Computed values

compound	space group	case	method	result	experimental value
GeS4Sc2	I-4m2	-	MACE-MPA-0 (machine-learned potential)	formation energy -1.33 eV/atom	-
Th2S3-type titanium sesquioxide	-	(001) plane strained biaxially by +1%	SevenNet-0 (machine-learned potential)	energy relative to the unstrained cell 1.753 meV/atom; mean in-plane stress, positive in tension 2.971 GPa	-
orthorhombic tridymite (SiO2)	C2221	+2.4% uniaxial strain along [100]	Tersoff (force field)	energy relative to the unstrained cell 2.042 meV/atom; uniaxial stress, positive in tension 1.753 GPa	-
magnesium cadmium zinc selenide (MgCdZn2Se4)	P3m1	-	revPBE+D3(BJ)	mean electron effective mass 0.12 m_e	-
bcc tantalum metal	-	under 5 GPa pressure	AM05	density of states within about 0.2 eV of the Fermi level 1.263 states/eV per atom; mean Fermi velocity 6.343 10⁵ m/s; Drude plasma energy (mean over directions) 9.328 eV; resistivity times mean free path, ρλ (mean over directions) 4.044 10⁻¹⁶ Ω m²	Ta (Im-3m) at ambient pressure: plasma energy 6.2 eV
GePt3Si3Ti	Pm	uniaxial strain ε = +1% along [010]	PBEsol	volume 15.4 Å³/atom	-
Sb2Se3	Pnma	+1% uniaxial strain along [010]	PBE+D3(BJ)	volume 26.5 Å³/atom	unstrained Sb2Se3 (Pnma): volume 26.92 Å³/atom (diffraction)
cobalt nickel silicide (CoNiSi4)	R-3m	-	PBE	lattice constant a 3.802 Å; lattice constant c 37.40 Å; density 4.893 g/cm³; mean distance to the nearest neighbour 2.301 Å; shortest distance from Si to its first shell of neighbours 2.266 Å; longest distance from Si to its first shell of neighbours 2.695 Å	-
zirconium titanium tin sulfide (Zr2TiSnS8)	C2/m	-	LDA	formation energy -1.31 eV/atom	-
barium titanium tantalum oxide (Ba2TiTaO6)	P4/mmm	(100) plane strained biaxially by -2.4%	MACE-MPA-0 (machine-learned potential)	volume 13.4 Å³/atom	-
Fe2Co3Pt7Ni2	P4mm	-	PBEsol	lattice constant a 2.671 Å; lattice constant c 25.56 Å; density 16.12 g/cm³; mean distance to the nearest neighbour 2.620 Å	-
CoNO2Sr	P4/mmm	-	PET-OMat-S (machine-learned potential)	bulk modulus 110 GPa	-
hafnium platinum selenide (HfPtSe4)	P2/m	(100) plane strained biaxially by -2%	PBE+D3(BJ)	volume 21.9 Å³/atom	-
BaO	P4/nmm	-	PET-MAD-S 1.6+D3(BJ) (machine-learned potential)	lowest optical phonon at the zone centre (negative if imaginary) 109.5 cm⁻¹	-
HgCdSe2	P3m1	+3% shear strain between [1-100] and [0001]	PET-OMAD-S+D3(BJ) (machine-learned potential)	energy relative to the unstrained cell 0.804 meV/atom; shear stress 0.317 GPa	-
EuGeN2	P3m1	-	PET-OMat-S (machine-learned potential)	elastic constant C44 7.65 GPa	-